First-principles data

Crystal & Space group & Case & Theory & Remark & B$_{0}$ [GPa] & lab value \\
\hline
hexagonal Pt$_{7}$Pd$_{2}$ & #189 & - & r²SCAN & - & 246 & - \\
trigonal TiV$_{3}$In$_{2}$C$_{2}$ & #156 & - & SevenNet-0 (machine-learned potential) & - & 142 & - \\
NiTiO3 & R32 & R32 order with 88% unlike pairs & rigid-ion Morse (force field) & not the ground state & 200 & - \\
Ir6NiRu & Cmmm & - & MACE-MPA-0 (machine-learned potential) & - & 383 & - \\
triclinic Na$_{2}$ZnBr$_{2}$I$_{2}$ & #1 & - & r²SCAN & - & 8 & - \\
Pb3Si3N8 & P-6 & - & GGA-PBEsol & - & 100 & - \\
orthorhombic Mg$_{2}$Cd$_{3}$InCu$_{2}$ & #21 & - & GGA-PBEsol & - & 68 & - \\
rhombohedral Ti$_{4}$FeC$_{2}$N$_{3}$ & #160 & - & PET-OMat-S (machine-learned potential) & - & 270 & - \\
monoclinic NaSbS$_{2}$ (sodium antimony disulfide) & #15 & - & MACE-MPA-0 (machine-learned potential) & - & 22 & - \\
monoclinic LiSbS & #11 & - & rev-vdW-DF2 & - & 31 & - \\
orthorhombic ordered ZnSe$_{0.25}$S$_{0.25}$Te$_{0.5}$ & #39 & - & Stillinger-Weber (force field) & - & 82 & - \\
tetragonal MnCu$_{14}$Ge & #123 & - & GGA-PBEsol & - & 158 & - \\
Ba2Li2HfS5 & C2/m & - & r²SCAN & - & 46 & - \\
YInPt2O7 & Imma & - & SevenNet-l3i5 (machine-learned potential) & - & 184 & - \\
tetragonal LiGa$_{2}$PSe$_{2}$ & #119 & - & GGA-PBEsol & - & 50 & - \\
inverse spinel magnesium ferrite & #74 & - & rigid-ion Morse (force field) & - & 193 & MgFe2O4 (inverse spinel, Fd-3m): bulk modulus 182 GPa (powder) \\
tetragonal NbRu$_{5}$Ge$_{4}$ & #123 & - & HSEsol & - & 272 & - \\
Na2ScTiO4 & P2/m & - & MACE-MPA-0 (machine-learned potential) & - & 111 & - \\
tetragonal Ba$_{8}$LaYS$_{10}$ & #75 & - & MACE-MPA-0 (machine-learned potential) & - & 41 & - \\
hexagonal LaAgGa & #194 & - & PET-OMat-S (machine-learned potential) & - & 56 & - \\
monoclinic PbVO$_{3}$ & #11 & - & GGA-PBEsol & - & 49 & - \\
Ag2SmZn & R-3m, #166 & - & MACE-MPA-0 (machine-learned potential) & doubtful: it relaxed to a cell whose proportions differ from the given one's by over 8% & 68 & - \\
trigonal ordered Mg$_{0.5}$Cd$_{0.5}$S$_{0.25}$Se$_{0.75}$ & #156 & - & MACE-MPA-0 (machine-learned potential) & - & 44 & - \\
orthorhombic Rh$_{5}$NiAl$_{6}$ & #65 & - & r²SCAN & - & 207 & - \\
Al2CuAgO4 & P-6m2 & - & MACE-MPA-0 (machine-learned potential) & - & 164 & - \\
monoclinic ordered Mo$_{0.5}$W$_{0.5}$Al$_{3}$ & #12 & - & MACE-MPA-0 (machine-learned potential) & doubtful: it relaxed to a cell whose proportions differ from the given one's by over 8% & 151 & - \\
tetragonal Fe$_{5}$Ir$_{4}$ & #139 & - & PET-OMat-S (machine-learned potential) & not the ground state & 119 & - \\
BeMgHgSe3 & Cm & - & MACE-MPA-0 (machine-learned potential) & - & 53 & - \\
monoclinic SrO$_{6}$Br$_{2}$ & #15 & - & SevenNet-0 (machine-learned potential) & - & 26 & - \\
monoclinic In$_{8}$Al$_{2}$N$_{8}$BiSb & #6 & - & PET-MAD-S 1.6 (machine-learned potential) & - & 102 & - \\
hexagonal HfN (hafnium nitride) & #194 & started as NiAs type & r²SCAN & - & 257 & HfN (Fm-3m): bulk modulus 260 GPa \\
orthorhombic Ti$_{3}$HfC$_{3}$ & #63 & - & GGA-PBEsol & - & 213 & - \\